Calculated properties

PbCdSe₂ (P-4m2)
functional: vdW-DF-C09
mean atomic volume: 33.6 Å^3/atom

RbGaO₂ (I-42d)
functional: HSEsol
mean atomic volume: 15.9 Å^3/atom

laitakarite (Bi₄Se₂S), P = 1.5 GPa
functional: LDA
mean atomic volume: 27.3 Å^3/atom

FeC₂ (Immm)
functional: r2SCAN
mean atomic volume: 7.8 Å^3/atom

Mg3Zn2Ag3 (P-62m)
functional: AM05
mean atomic volume: 17.5 Å^3/atom

PbSn₄SeTe₄ (I4mm), +3% (100) biaxial strain
functional: HSE06
mean atomic volume: 33.4 Å^3/atom

rock-salt GaN (Fm-3m), -3% biaxial strain in the (111) plane
functional: LDA
mean atomic volume: 8.9 Å^3/atom
observed: unstrained GaN (P63mc): volume 11.52 Å³/atom (diffraction)

SiC (P3m1)
functional: HISS
mean atomic volume: 10.1 Å^3/atom
observed: SiC (24-layer polytype, R3m): volume 10.37 Å³/atom (diffraction)